First-principles data

PBE gives Ga2Al4NAs5 (P3m1, #156) a cell volume per atom of 21.7 Å³/atom.
PBEsol gives the Fe-Co-Mn compound Fe3CoMn2 (P3m1, #156) a cell volume per atom of 10.0 Å³/atom.
PBE gives the Mn-Fe-Pt-Pd compound MnFePtPd (Pmmm, #47) (remark: not the ground state) a cell volume per atom of 14.4 Å³/atom.
PBEsol gives layered perovskite Na2La2Ti3O10 (at a pressure of 2 GPa) a cell volume per atom of 12.1 Å³/atom. Measurements on Na2La2Ti3O10 (I4/mmm) at ambient pressure find a volume of 12.36 Å³/atom (diffraction).
r²SCAN+SOC predicts that 2H-aluminum nitride has a cell volume per atom of 10.4 Å³/atom. In experiments on it, the volume is 10.43 Å³/atom (diffraction).
PBEsol predicts that matlockite-type BaFI (P4/nmm) has a cell volume per atom of 27.7 Å³/atom. Experiment gives it a volume of 28.74 Å³/atom (diffraction).
PBEsol gives ordered In0.25Ga0.25Al0.5P (R3m, #160) (+1.5% uniaxial strain parallel to [0001]) a cell volume per atom of 21.7 Å³/atom.
PBEsol gives zinc-blende silicon carbide a cell volume per atom of 10.4 Å³/atom. Experimentally, it has a volume of 10.35 Å³/atom (diffraction).
PBE gives fcc indium a cell volume per atom of 27.4 Å³/atom. Measurements on In (I4/mmm) find a volume of 25.49 Å³/atom (diffraction).
LDA+SOC gives NiAs-type PtSn a cell volume per atom of 19.6 Å³/atom. As measured, it has a volume of 19.81 Å³/atom (diffraction).
PBEsol predicts that bcc cesium (-3% biaxial strain parallel to (111)) has a cell volume per atom of 104.8 Å³/atom. In the lab, unstrained Cs (Im-3m) shows a volume of 111.66 Å³/atom (78 K, diffraction).
MACE-MPA-0 (machine-learned potential) gives Hf2ZrVO8 (hafnium zirconium vanadium oxide) (Cmmm, #65) (-1.2% biaxial strain parallel to (001)) a cell volume per atom of 12.2 Å³/atom.